DFT (r2SCAN) run on CsSrTlCl6 in P312, #149 finished: computed VBM–CBM gap = 3.06 eV
DFT (PBEsol) run on MgYCu4 in F-43m, #216 finished: electron-phonon coupling constant λ = 0.245, electron mean free path λ (300 K) = 9.998 nm
DFT (r2SCAN) run on KRb2Nb3O9 in P3m1 finished: density ρ = 5.199 g cm⁻³, mean nearest-neighbor separation = 2.068 Å, lattice constant a = 5.746 Å, unit-cell parameter c = 7.069 Å, mean bond length at the K site for 12-fold coordination = 2.872 Å, mean bond length at the Rb site for 12-fold coordination = 2.883 Å
hybrid DFT (HSE06) run on Ta2VCN2 in Pm, #6 finished: near-Fermi-level density of states (DOS, window half-width ≈ 0.2 eV) = 0.193 states/eV per atom
DFT (r2SCAN) run on Au3Zn2Al in Cmmm, #65 finished: near-Fermi-level density of states (DOS, window half-width ≈ 0.2 eV) = 0.209 states/eV per atom
hybrid DFT (HSE06) run on LaAlSi2 in P-3m1, #164 finished: near-Fermi-level density of states (DOS, window half-width ≈ 0.2 eV) = 0.255 states/eV per atom
DFT (PBEsol) run on V2SbS in R3m, #160 finished: directionally averaged resistivity–mean free path product = 10.07 10⁻¹⁶ Ω m², ρλ perpendicular to the c-axis = 8.197 10⁻¹⁶ Ω m², ρλ along the c-axis = 18.53 10⁻¹⁶ Ω m², Hill-averaged Poisson ratio = 0.357, polycrystalline P-wave velocity = 5.359 km/s, aggregate shear-wave velocity VS = 2.530 km/s
DFT (r2SCAN) run on CdHg3SSeTe2 in Cm, #8 finished: mean distance d_avg of the 4 nearest atoms from the Hg site = 2.739 Å
MACE-MPA-0+D3(BJ) (machine-learned potential) run on Li2TeI4Br2 in C2, #5 finished: incompressibility = 11 GPa
BEEF-vdW run on YHf2Rh3 in P4/mmm, #123 (remark: without LO-TO splitting) finished: highest Γ-point phonon frequency = 168 1/cm
hybrid DFT (HSE06) run on ScCu4In in F-43m finished: formation energy from the elements = -0.31 eV atom⁻¹
HISS run on ScRu2Ga in Fm-3m, #225 finished: near-Fermi-level density of states (DOS, window half-width ≈ 0.2 eV) = 0.670 states/eV per atom, average electron speed at the Fermi level = 5.542 10⁵ m/s
WC run on NaInS2 in P3m1 (remark: doubtful: it includes the strain energy of another functional's geometry) finished: formation energy from the elements = -0.84 eV atom⁻¹
DFT (r2SCAN) run on hafnon (HfSiO4) finished: mean high-frequency relative permittivity = 3.707, long-wavelength refractive index n∞ averaged over polarisation directions = 1.925, birefringence (ne − no) = 0.053 [measured: HfSiO4 (phase not stated): electronic permittivity 3.8]
PBE0-1/3 run on GaBAs2 in P-4m2, at 6 GPa finished: computed direct gap Eg,dir = 2.509 eV
DFT (r2SCAN) run on ordered Nb0.5Ta0.5Mo2 in P3m1, #156 finished: ρλ along the c-axis = 9.381 10⁻¹⁶ Ω m²
DFT (PBEsol) run on ZrAuAg2 in I-4m2 finished: elastic Debye temperature θD = 209.5 K
PBEsol+DMFT run on Fe2Co4AlGaC2 in I4/mmm, #139 finished: maximum long-time d-shell magnetic moment in the paramagnetic phase = 0.688 μB, maximum short-time (τ = 0) d-shell moment = 1.854 μB, effective mass enhancement = 1.899
rev-vdW-DF2 run on LuIrSi3 in I4mm finished: lowest ω_opt(Γ) (< 0 if imaginary) = 32.33 1/cm
DFT (r2SCAN) run on beta-Al2TiO5 in Cmcm, #63, -0.75% biaxial strain in the (100) plane finished: longest O–neighbour distance in the first coordination sphere = 2.126 Å, (100) out-of-plane strain = 0.636 %
DFT (PBEsol) run on TaTiSi in I4/mmm, #139, on the lattice of ZrTiSi (remark: doubtful) finished: Drude plasma energy ħω_p averaged over directions = 3.809 eV, ωp ∥ c = 2.737 eV
DFT (PBEsol) run on In2BiSbS6 in Pmn2_1, #31 finished: volume = 23.4 Å3/atom
DFT (PBEsol) run on Ta3Cr in P4/mmm, #123 finished: elastic stiffness coefficient c13 = 168.8 GPa, elastic stiffness coefficient c33 = 311.8 GPa, elastic stiffness coefficient c44 = 56.44 GPa, Hill-averaged Poisson ratio = 0.373, polycrystalline P-wave velocity = 4.398 km/s, aggregate shear-wave velocity VS = 1.981 km/s
hybrid DFT (HSE06) run on Sr3Sc2Cu2O5Se2 in I4/mmm, #139 finished: computed direct gap Eg,dir = 2.782 eV [measured: band gap 2.9 eV]